zinc silicon arsenide (ZnSiAs₂) in P4̄m2, temperature: 300 by Boltzmann equation in PET-MAD, on a structure that the potential relaxed and DFT didn't => proportion of heat-carrying phonon scattering due to 4-phonon interactions at 300 K (Peierls-Boltzmann equation, machine-learning force field) 10.9 %, mean free path above which phonons carry half of the heat at 300 K (Boltzmann transport, machine-learned potential) 198.7 nm, κ_lat (a axis, 300 K, MLIP-BTE) 32.98 W/mK, phononic thermal conductivity κph parallel to the crystallographic b axis at 300 K from the BTE with a machine learning potential (MLP) 32.98 W/mK, MLIP-based BTE lattice thermal conductivity along c at 300 K 26.93 W/mK [measured: ZnSiAs2 (I-42d): thermal conductivity = 14 W/(m K) (300 K), thermal conductivity = 14 W/(m K) (298 K)]
CuBe₆BTe₈ in P4̄2m, temperature: 300 by Boltzmann equation in PET-MAD, on a structure that the potential relaxed and DFT didn't => proportion of heat-carrying phonon scattering due to 4-phonon interactions at 300 K (Peierls-Boltzmann equation, machine-learning force field) 6.6 %, mean free path above which phonons carry half of the heat at 300 K (Boltzmann transport, machine-learned potential) 188.3 nm, κ_lat (a axis, 300 K, MLIP-BTE) 25.57 W/mK, phononic thermal conductivity κph parallel to the crystallographic b axis at 300 K from the BTE with a machine learning potential (MLP) 25.57 W/mK, MLIP-based BTE lattice thermal conductivity along c at 300 K 21.25 W/mK
Zr10Co5Ir4CuSn2Bi8 in P-4, temperature: 300 by Boltzmann equation in PET-MAD, on a structure that the potential relaxed and DFT didn't => proportion of heat-carrying phonon scattering due to 4-phonon interactions at 300 K (Peierls-Boltzmann equation, machine-learning force field) 3.0 %, mean free path above which phonons carry half of the heat at 300 K (Boltzmann transport, machine-learned potential) 75.5 nm, κ_lat (a axis, 300 K, MLIP-BTE) 6.19 W/mK, phononic thermal conductivity κph parallel to the crystallographic b axis at 300 K from the BTE with a machine learning potential (MLP) 6.19 W/mK, MLIP-based BTE lattice thermal conductivity along c at 300 K 6.18 W/mK
AgBa₂CaHf₃TaO₁₂ in P1, temperature: 300 by Boltzmann equation in PET-MAD, on a structure that the potential relaxed and DFT didn't => proportion of heat-carrying phonon scattering due to 4-phonon interactions at 300 K (Peierls-Boltzmann equation, machine-learning force field) 8.7 %, mean free path above which phonons carry half of the heat at 300 K (Boltzmann transport, machine-learned potential) 1.4 nm, κ_lat (a axis, 300 K, MLIP-BTE) 1.76 W/mK, phononic thermal conductivity κph parallel to the crystallographic b axis at 300 K from the BTE with a machine learning potential (MLP) 1.78 W/mK, MLIP-based BTE lattice thermal conductivity along c at 300 K 1.74 W/mK
BeGeB₂₂As₂₄ in Pmm2, temperature: 300 by Boltzmann equation in PET-MAD, on a structure that the potential relaxed and DFT didn't => proportion of heat-carrying phonon scattering due to 4-phonon interactions at 300 K (Peierls-Boltzmann equation, machine-learning force field) 14.6 %, mean free path above which phonons carry half of the heat at 300 K (Boltzmann transport, machine-learned potential) 354.9 nm, κ_lat (a axis, 300 K, MLIP-BTE) 223.73 W/mK, phononic thermal conductivity κph parallel to the crystallographic b axis at 300 K from the BTE with a machine learning potential (MLP) 154.03 W/mK, MLIP-based BTE lattice thermal conductivity along c at 300 K 123.95 W/mK
Mg₈Ni₃Mn₂O₁₃ in P1̄, temperature: 300 by Boltzmann equation in PET-OMat, on a structure that the potential relaxed and DFT didn't => proportion of heat-carrying phonon scattering due to 4-phonon interactions at 300 K (Peierls-Boltzmann equation, machine-learning force field) 4.0 %, mean free path above which phonons carry half of the heat at 300 K (Boltzmann transport, machine-learned potential) 42.6 nm, κ_lat (a axis, 300 K, MLIP-BTE) 10.26 W/mK, phononic thermal conductivity κph parallel to the crystallographic b axis at 300 K from the BTE with a machine learning potential (MLP) 11.15 W/mK, MLIP-based BTE lattice thermal conductivity along c at 300 K 9.92 W/mK